{"formula": "Ta", "sg": "Im-3m, No. 229", "case": "sheared by +6.75% between the [110] and [001] axes", "xc": "LDA", "electronic density of states near the Fermi level (within about 0.2 eV) [states/eV per atom]": 1.363, "mean carrier speed at the Fermi energy [10⁵ m/s]": 5.986, "ħω_p (directional average) [eV]": 9.417, "(ρλ)_avg over directions [10⁻¹⁶ Ω m²]": 3.913, "elastic strain energy [meV atom⁻¹]": 18.25, "shear stress τ [GPa]": 4.412, "experimental value": "unstrained Ta (Im-3m): plasma energy = 7.2 eV (295 K, Drude fit)"}
{"formula": "GaAuHf4N2", "sg": "P-6m2, No. 187", "xc": "LDA", "electronic density of states near the Fermi level (within about 0.2 eV) [states/eV per atom]": 0.380}
{"formula": "Pd3Si", "sg": "Pm-3m", "xc": "PBEsol+SOC", "electronic density of states near the Fermi level (within about 0.2 eV) [states/eV per atom]": 0.314, "mean carrier speed at the Fermi energy [10⁵ m/s]": 2.181}
{"formula": "Ni2RuW", "sg": "I-4m2, No. 119", "xc": "WC", "electronic density of states near the Fermi level (within about 0.2 eV) [states/eV per atom]": 0.891, "mean carrier speed at the Fermi energy [10⁵ m/s]": 2.792}
{"formula": "fluorite-type Sn2Pt", "sg": "Fm-3m, No. 225", "case": "ε_biax = -1% in the (111) plane", "xc": "PBEsol", "electronic density of states near the Fermi level (within about 0.2 eV) [states/eV per atom]": 0.348, "mean carrier speed at the Fermi energy [10⁵ m/s]": 8.634, "elastic strain energy [meV atom⁻¹]": 1.750, "half-trace of the in-plane stress tensor (compression negative) [GPa]": -1.151}
{"formula": "AlCuMo6", "sg": "Pm-3, No. 200", "xc": "HSE06", "remark": "doubtful", "electronic density of states near the Fermi level (within about 0.2 eV) [states/eV per atom]": 0.346}
{"formula": "TiNb2Mg", "sg": "P4/mmm, No. 123", "case": "lattice fixed to that of MgZr2Ti", "xc": "r²SCAN", "electronic density of states near the Fermi level (within about 0.2 eV) [states/eV per atom]": 1.433, "mean carrier speed at the Fermi energy [10⁵ m/s]": 1.955}
{"formula": "Ge2TeSe6", "sg": "C2/m, No. 12", "xc": "r²SCAN", "electronic density of states near the Fermi level (within about 0.2 eV) [states/eV per atom]": 0.147}
{"formula": "AuSn2", "sg": "Pnnm", "case": "+4.5% biaxial strain in the (010) plane", "xc": "TPSS", "electronic density of states near the Fermi level (within about 0.2 eV) [states/eV per atom]": 0.432}
{"formula": "MnRh2Al3", "sg": "P4/mmm", "case": "on the lattice of MnCo2Al3", "xc": "LDA", "electronic density of states near the Fermi level (within about 0.2 eV) [states/eV per atom]": 0.487, "spin polarization near the Fermi level [%]": -63.06, "maximum spin magnetic moment on a single atom [μ_B]": 1.372}
{"formula": "VB3", "sg": "R-3m, No. 166", "xc": "r²SCAN", "electronic density of states near the Fermi level (within about 0.2 eV) [states/eV per atom]": 0.344, "polycrystalline shear modulus in the Voigt-Reuss-Hill approximation [GPa]": 160.5, "polycrystalline Young's modulus (Hill) [GPa]": 390.6, "elastic modulus C11 [GPa]": 578.0, "elastic modulus C12 [GPa]": 103.5, "elastic modulus C13 [GPa]": 182.8}
{"formula": "NbZrCB", "sg": "P4/mmm, No. 123", "xc": "SCAN+rVV10", "electronic density of states near the Fermi level (within about 0.2 eV) [states/eV per atom]": 0.206, "mean carrier speed at the Fermi energy [10⁵ m/s]": 4.564}
{"formula": "RhTeS2", "sg": "C2/m", "case": "+2.4% biaxial strain in the (001) plane", "xc": "PBEsol", "electronic density of states near the Fermi level (within about 0.2 eV) [states/eV per atom]": 0.338, "mean carrier speed at the Fermi energy [10⁵ m/s]": 5.491, "elastic strain energy [meV atom⁻¹]": 12.38, "half-trace of the in-plane stress tensor (compression negative) [GPa]": 3.872}
{"formula": "AgBaCl6", "sg": "R-3m, No. 166", "xc": "HSE06", "electronic density of states near the Fermi level (within about 0.2 eV) [states/eV per atom]": 0.244}
{"formula": "ScIrGa2", "sg": "Cmcm", "case": "-3% uniaxial strain along [010]", "xc": "PBEsol", "electronic density of states near the Fermi level (within about 0.2 eV) [states/eV per atom]": 0.563, "elastic strain energy [meV atom⁻¹]": 6.562, "uniaxial stress σ (positive in tension) [GPa]": -4.086}
{"formula": "Mo2O2IBr3", "sg": "P1, No. 1", "xc": "rVV10", "remark": "doubtful: it relaxed to a cell whose proportions differ from the given one's by over 8%", "electronic density of states near the Fermi level (within about 0.2 eV) [states/eV per atom]": 0.465, "spin polarization near the Fermi level [%]": -2.97, "maximum spin magnetic moment on a single atom [μ_B]": 0.690}
{"formula": "Al2Fe2La2C", "sg": "C2/m, No. 12", "case": "ε_biax = +0.8% in the (001) plane", "xc": "HSE06", "electronic density of states near the Fermi level (within about 0.2 eV) [states/eV per atom]": 0.338, "elastic strain energy [meV atom⁻¹]": 1.262, "half-trace of the in-plane stress tensor (compression negative) [GPa]": 1.244}
{"formula": "CdZnLa2", "sg": "Pmm2, No. 25", "xc": "r²SCAN+rVV10", "electronic density of states near the Fermi level (within about 0.2 eV) [states/eV per atom]": 0.869, "mean carrier speed at the Fermi energy [10⁵ m/s]": 3.141}
{"formula": "Nb2AlC2", "sg": "Immm, No. 71", "case": "lattice fixed to that of ZrNb2C2", "xc": "r²SCAN", "electronic density of states near the Fermi level (within about 0.2 eV) [states/eV per atom]": 0.477}
{"formula": "In4N2PAs", "sg": "Pm, No. 6", "case": "sheared by +4.5% between the [010] and [001] axes", "xc": "LDA", "electronic density of states near the Fermi level (within about 0.2 eV) [states/eV per atom]": 0.150, "elastic strain energy [meV atom⁻¹]": 4.016, "shear stress τ [GPa]": 1.344}
{"formula": "Al2CaSb2", "sg": "R-3m, No. 166", "case": "lattice fixed to that of CaAl2As2", "xc": "optB88-vdW", "electronic density of states near the Fermi level (within about 0.2 eV) [states/eV per atom]": 0.044}
{"formula": "L12 GaFe3", "sg": "Pm-3m, No. 221", "case": "sheared by +1.5% between the [001] and [110] axes", "xc": "HSE06", "electronic density of states near the Fermi level (within about 0.2 eV) [states/eV per atom]": 0.442, "spin polarization near the Fermi level [%]": -42.89, "maximum spin magnetic moment on a single atom [μ_B]": 3.006, "elastic strain energy [meV atom⁻¹]": -3.440, "shear stress τ [GPa]": -1.296, "experimental value": "unstrained GaFe3 (Fm-3m): ordered moment = 2.5 μB (for Fe)"}
{"formula": "MoW2GeC4", "sg": "P3m1, No. 156", "xc": "r²SCAN", "electronic density of states near the Fermi level (within about 0.2 eV) [states/eV per atom]": 0.487}
{"formula": "ZrTiSb2O", "sg": "C2/m", "xc": "r²SCAN", "electronic density of states near the Fermi level (within about 0.2 eV) [states/eV per atom]": 0.390}